Computed values

compound; space group; case; theory; volume [Å³ per atom]; expt.
BiSb₃STe₅; Pm, #6; -; HSE06+D3(BJ); 29.5; -
B3GaAlSb5; R3m; -; PET-OMAD-S (machine-learned potential); 21.8; -
InAl₂NP₂; P3m1, #156; at 16 gigapascals; rSCAN; 16.4; -
BaMgAu₂; R3̄m, #166; -; DFT-LDA; 25.1; -
TiSnO₄; I4̄m2, #119; (1,1) superlattice; DFT-LDA; 12.6; -
Heusler YAg₂In; -; -; HISS; 21.2; volume = 20.66 Å³/atom (diffraction)
RbLi₂Sb; R3m, #160; -; PET-OMat-S (machine-learned potential); 32.9; -
Mg₂Sc₆C; Fm3̄m, #225; -; mBEEF; 22.1; -
BaSr₃Ni₄Si₄; I4mm, #107; -; MACE-MPA-0 (machine-learned potential); 23.6; -
TiVW2; F-43m; -; HSE; 15.2; -
Pb3ZnSe2Te2; Amm2; -; r²SCAN; 31.4; -
Tl₂BaSn₂Te₄; C2/m, #12; -; r²SCAN; 37.1; -